Computed values

| Formula | Symmetry | Case | Theory | Remark | Volume [A^3/atom] | expt. |
|---|---|---|---|---|---|---|
| LaLi6Sb4Y | No. 10 | - | SevenNet-0+D3(BJ) (machine-learned potential) | - | 21 | - |
| CsRb | No. 123 | under biaxial strain of -3.6% in the (001) plane | optB86b-vdW | - | 95 | - |
| Hf2TaNbN4 | P3m1 | P3m1 order with 20% unlike pairs | DFT (PBEsol) | - | 11 | - |
| Pt4YZr | No. 216 | external pressure of 10 GPa | DFT (PBEsol) | - | 17 | - |
| BrCl2CsPb perovskite | No. 123 | under biaxial strain of -3% in the (100) plane | r2SCAN meta-GGA | - | 36 | - |
| Ga2CO | P3m1 | at 2.5 GPa | DFT (PBE) | - | 13 | - |
| high-temperature hexagonal Cl3CsCu | - | - | MS2 | - | 27 | Cl3CsCu (P6122): volume = 26.94 Å³/atom (diffraction) |
| C8HfSi7 | No. 6 | - | PET-OMAD-S (machine-learned potential) | - | 11 | - |
| Hf2VWSi4 | Pmmm | - | DFT (PBE) | - | 16 | - |
| GaIn2N8Sc5 | No. 8 | [100] axis strained uniaxially by -0.75% | DFT (PBEsol) | - | 11 | - |
| As2GaIn | No. 156 | under biaxial strain of +1.6% in the (0001) plane | MACE-MPA-0 (machine-learned potential) | - | 28 | - |
| InAl4P5 | R3m | -0.5% uniaxial strain along [0001] | PET-OMat-S (machine-learned potential) | - | 22 | - |
| GeO4Si | No. 31 | - | DFT (PBEsol) | - | 9 | - |
| ThCr2Si2-type Pd2Sb2Sr | - | under biaxial strain of +1.5% in the (001) plane | DFT (PBEsol) | - | 24 | - |
| Co3FeMnNi3 | No. 99 | [001] axis strained uniaxially by +3% | DFT (PBEsol) | - | 11 | - |
| zincblende GaSb | - | - | PBE+D3(BJ) | - | 29 | - |
| Al3InP4 | No. 215 | [001] axis strained uniaxially by -0.5% | PET-OMAD-S (machine-learned potential) | - | 22 | - |
| Ge2C | Imm2 | - | CHGNet 0.3.0 (machine-learned potential) | doubtful: it relaxed to a cell whose proportions differ from the given one's by over 8% | 15 | - |
| KLaO6Ru2 | No. 44 | - | MACE-MPA-0 (machine-learned potential) | - | 12 | - |
| Co3Ni4Sn4 | No. 156 | - | DFT (PBEsol) | - | 14 | - |
| zinc-blende GaAs | F-43m | -3% biaxial strain in the (001) plane | MACE-MPA-0 (machine-learned potential) | - | 23 | unstrained GaAs (F-43m): volume = 22.59 Å³/atom (diffraction) |
| AsO3Ru | No. 160 | under biaxial strain of -0.8% in the (0001) plane | DFT (PBEsol) | - | 13 | - |
| La2AuO4 | I4/mmm | - | SevenNet-l3i5 (machine-learned potential) | - | 16 | - |
| HfN2Sn | No. 46 | - | DFT (PBEsol) | - | 17 | - |